Simulation summary

Within PBEsol, double perovskite strontium zinc tungstate [P2_1/c, monoclinic] (-1.5% uniaxial strain along [010]) is found to have an average volume per atom of 12 A^3/atom. Experiment gives unstrained Sr2ZnWO6 (P21/c) a volume of 12.52 Å³/atom (diffraction).

In3Cu5O4 [C2/m, monoclinic] was studied in MACE-MPA-0 (machine-learned potential), where its average volume per atom equals 17 A^3/atom.

Ag2CuSn [P3m1, trigonal] (at 20 GPa) was studied in PET-MAD-S 1.6 (machine-learned potential), where its average volume per atom equals 15 A^3/atom.

Within PET-OMAD-S+D3(BJ) (machine-learned potential), Hg3S2Se [C2] (-1% biaxial strain in the (001) plane) is found to have an average volume per atom of 22 A^3/atom.

Within PBEsol, Al2GeSiO7 [Cm, monoclinic] is found to have an average volume per atom of 11 A^3/atom.

Within PBEsol, K3As (potassium arsenide) [Fm-3m, cubic] is found to have an average volume per atom of 32 A^3/atom. In experiments on K3As (P63/mmc), the volume is 36.99 Å³/atom (diffraction).

BaCaTi2O6 [P4/mmm, tetragonal] (at 8 GPa) was studied in PET-OMat-S (machine-learned potential), where its average volume per atom equals 12 A^3/atom.

Within MACE-MPA-0 (machine-learned potential), Ti8Si5Ge3 [C2/m, monoclinic] (remark: doubtful) is found to have an average volume per atom of 15 A^3/atom.

Within r2SCAN, Al3P2As [Imm2, orthorhombic] is found to have an average volume per atom of 21 A^3/atom.

B3NPAs [P3m1, trigonal] was studied in PBEsol, where its average volume per atom equals 10 A^3/atom.

Within rigid-ion Morse (force field), GeSi3O8 [C2] (-1.6% uniaxial strain along [010]) is found to have an average volume per atom of 14 A^3/atom.

BeTe2 [Pa-3, cubic] was studied in PET-OMat-S+D3(BJ) (machine-learned potential), where its average volume per atom equals 22 A^3/atom.

Within PET-OMat-S (machine-learned potential), Ga [Cmce] (at 2 GPa) is found to have an average volume per atom of 19 A^3/atom. In the lab, Ga (Cmce) at ambient pressure shows a volume of 19.47 Å³/atom (diffraction).

Within PET-OMAD-S (machine-learned potential), B1 sodium fluoride is found to have an average volume per atom of 13 A^3/atom. In experiments on NaF (Fm-3m), the volume is 12.49 Å³/atom (341 K, diffraction).

Within PET-MAD-S 1.6 (machine-learned potential), WTiRu2O8 [P2/m, monoclinic] (-0.75% uniaxial strain along [001]) is found to have an average volume per atom of 11 A^3/atom.

Within PBE+D3(BJ), CaZrO2I2 [P4mm, tetragonal] (at 2 GPa) is found to have an average volume per atom of 21 A^3/atom.